Computed values

| compound | symmetry | system | functional | remark | result | experimental value |
|---|---|---|---|---|---|---|
| Rb2NiSb2 | - | (100) film, about 7 Å thick (on the ordered crystal's own axes), with Bi for the outermost Sb | DFT (LDA) | - | ionisation energy 2.69 eV | - |
| Ti3V | - | (110) thin film, approx. thickness 11 Å, Hf instead of the outermost Ti | DFT-r2SCAN | doubtful: the average over energy may be far from the value at the Fermi level itself, and can even change the other way | DOS near EF (about ±0.2 eV) 1.177 states/eV per atom | - |
| NbW3Mo | Fmm2 | (010) surface, 9.0 Å film | DFT-HSE06 | doubtful: it includes the strain energy of another functional's geometry | γ_surf 3.41 J m-2 | - |
| TiMoAl2 (100) surface | Imm2, orthorhombic | 12.2 Å thick film | PET-OMat-S (machine-learned potential) | - | γ_surf 1.98 J m-2 | - |
| infinite-layer CaCuO2 | - | - | MS-PBEl | - | DOS near EF (about ±0.4 eV) 0.173 states/eV per atom | - |
| ordered Hg0.75Zn0.25Se0.5Te0.5 (11-20) surface | R3m, rhombohedral | 4.4 Å thick film | HISS | - | E_vac − E_CBM 3.57 eV | - |
| Ga5AlP6 | Pmm2, orthorhombic | neutral Al antisite on the P site (site 2 of 4), supercell size: 24 atoms | SCAN+rVV10 | doubtful: the moment doesn't fit the electron count, so bands are partly filled on this k-mesh | net spin magnetic moment per cell 0.778 μ_B; largest local magnetic moment (spin contribution) 0.065 μ_B | - |
| Co2Pt2Ni7 | C2/m, monoclinic | - | DFT-PBEsol | - | volume per atom 11.3 Å³ per atom | - |
| Sr2ZnTeO6 | C2/m, monoclinic | O-site Cl (5-fold site), substituted fraction x = 1/24 | DFT-r2SCAN | - | theoretical largest energy gap near the Fermi level 1.670 eV; theoretical energy gap between occupied and unoccupied states 0.000 eV | undoped Sr2ZnTeO6 (C2/m): band gap = 4.14 eV (powder, 298 K, diffuse reflectance) |
| diiron nitride | P-31m, trigonal | - | DFT-PBEsol | doubtful: the average over energy may be far from the value at the Fermi level itself, and can even change the other way | DOS near EF (about ±0.4 eV) 1.023 states/eV per atom | - |
| MnNiSTe | R3m, rhombohedral | isolated sheet, 1L | MACE-MPA-0 (machine-learned potential) | doubtful: it includes the strain energy of another functional's geometry | formation energy from the elements -0.37 eV/atom | - |
| A15 Ti3Ir | - | - | HSE12s | - | DOS near EF (about ±0.4 eV) 0.957 states/eV per atom | - |
| Pt3Pd2Zn4 | P-3m1, trigonal | - | DFT (LDA) | - | DOS near EF (about ±0.2 eV) 0.278 states/eV per atom | - |
| theta-Al2O3 | C2/m | Pb substituting for Al (6-fold site), 1 in 12 | DFT-PBEsol | - | net spin magnetic moment per cell 0.958 μ_B; largest local magnetic moment (spin contribution) 0.268 μ_B | - |
| NbRu3Co2Al4 | P4mm, tetragonal | neutral Ru-site vacancy (next to 8 Al, 2 Co and 4 Ru), 40-atom simulation cell, with respect to the elemental phases | r2SCAN+rVV10 | - | formation energy E_f 1.81 eV | - |
| Ti2PtPdGa2 | P-6m2, hexagonal | Ga-site Hg (next to 3 Pd, 2 Pt and 6 Ti), doped with 6.25% mercury | DFT-HSE06 | - | DOS near EF (about ±0.4 eV) 0.459 states/eV per atom | - |
| LiScTe2 | Pnnm, orthorhombic | - | DFT-PBEsol | - | conduction-band effective mass 0.31 mₑ | - |
| Hf4Ru3Ir | I4/mmm | - | HISS | - | theoretical band-gap energy 0.00 eV | - |
| HfPt2Cu | - | (100) thin film, ~8 Å thick ({110} of the parent tetragonal lattice), outermost Cu replaced by Zn | DFT-PBEsol | - | DOS near EF (about ±0.2 eV) 0.798 states/eV per atom | - |
| Ti4Ta2C5 (110) surface | C2/m, monoclinic | 4.4 Å thick film | DFT-r2SCAN | - | average distance from each atom to its closest neighbor 2.039 angstrom; slab thickness between the outermost nuclei 3.414 angstrom; minimum nearest-neighbour distance 2.001 angstrom | - |
| W3Se5Te | Cm, monoclinic | - | r2SCAN+D3(BJ) | - | hole effective mass (harmonic mean over directions) 0.887 mₑ | - |
| In2Al2N3P | Pm, monoclinic | neutral In-site vacancy (next to 2 N and 2 P), (001) biaxial strain ε = -2.4% (indexed on the ordered crystal's axes), 32 atoms per cell | DFT-PBEsol | - | net spin magnetic moment per cell 1 μ_B; largest local magnetic moment (spin contribution) 0.344 μ_B | - |
| Hf3Zn3N | Fd-3m, cubic | Hf-site Y, substituted fraction x = 1/12 | DFT-PBEsol | doubtful: the average over energy may be far from the value at the Fermi level itself, and can even change the other way | DOS near EF (about ±0.4 eV) 0.569 states/eV per atom | - |
| ZrTeS4 | P2/m, monoclinic | isolated sheet, 1L | r2SCAN+rVV10 | - | formation energy from the elements -0.86 eV/atom | - |
| Cs2AlH5 | P4/mmm, tetragonal | - | DFT-r2SCAN | - | theoretical band-gap energy 2.59 eV | - |
| Zr2AgAuZn4 | Amm2, orthorhombic | - | DFT (LDA) | - | DOS near EF (about ±0.4 eV) 0.499 states/eV per atom | - |
| tetragonal zircon bismuth vanadate (100) surface | I41/amd, tetragonal | 3.7 Å thick film | DFT (LDA) | - | theoretical Eg^dir 3.128 eV | - |
| K2PdS2 (100) surface | Pbam, orthorhombic | 10.2 Å thick film | EV93 | - | E_vac − E_CBM 2.99 eV | - |
| YSc4AlN6 | P3m1, trigonal | neutral Y antisite on the Al site, 48-atom simulation cell, with respect to the elemental phases | DFT-PBEsol | - | formation energy E_f -0.21 eV | - |
| Pd4NiCuSn2 | Pmmm | Ag substituting for Ni, 1 in 4 | DFT-r2SCAN | - | substitution energy E_sub 0.51 eV | - |
| Pd2Se3 | R-3c | - | r2SCAN+rVV10 | - | DOS near EF (about ±0.4 eV) 0.493 states/eV per atom | - |
| Au2Cu2Sn | I4mm, tetragonal | Au-site Cd (10-fold site), substituted fraction x = 1/10 | DFT-r2SCAN | - | cell parameter a 3.386 angstrom; unit-cell edge length c 14.47 angstrom; average bond length at the dopant site (10 nearest neighbors) 2.816 angstrom; change in average atomic volume 0.815 % | - |